Simulation summary

Fe5Cu2Ni (R-3m) by MACE-MPA-0 (machine-learned potential) → lowest optical phonon at the zone centre (negative if imaginary) 91.02 cm⁻¹
TaMnGa (I4mm) by DFT-r2SCAN (remark: doubtful) → formation energy -0.1 eV/atom
C42H24N16Te2 (P-1) by HSE06+D3(BJ) (remark: doubtful: the cell isn't fully relaxed) → volume 12 Å³/atom
ordered Al0.25In0.5Ga0.25P0.75Sb0.25 (Pm) by DFT-HSE06 → theoretical smallest direct gap 1.107 eV
Bi2WO6 (Aea2), -2% biaxial strain in the (100) plane by rev-vdW-DF2 → theoretical smallest direct gap 2.155 eV
Sc3In3SnSe8 (R-3m), under 1 GPa by DFT-PBEsol → theoretical band gap 0.0 eV
Ta8NbV5 (Pm), -1% uniaxial strain along [100] by DFT-PBEsol → density of states within about 0.4 eV of the Fermi level 1.450 states/eV per atom, energy relative to the unstrained cell 0.667 meV/atom, uniaxial stress, positive in tension -1.341 GPa
ZrV2Te4 (C2/m) by DFT-r2SCAN (remark: not the ground state; doubtful: it includes the strain energy of another functional's geometry) → formation energy -0.7 eV/atom
PdNb2Se6 (C2/m), under biaxial strain of -1% in the (100) plane by r²SCAN+D3(BJ) → density of states within about 0.2 eV of the Fermi level 0.155 states/eV per atom, energy relative to the unstrained cell 1.586 meV/atom, mean in-plane stress, positive in tension -1.175 GPa
La3Cu2Cd4 (C2/m) by DFT-PBEsol → bulk modulus 58 GPa
Ir2Si (Fm-3m) by DFT-r2SCAN → bulk modulus 277 GPa
β-MoB (Cmcm), +1% biaxial strain in the (100) plane by DFT-PBEsol → volume 10 Å³/atom [experimental value: unstrained MoB (I41/amd): volume = 10.23 Å³/atom (diffraction)]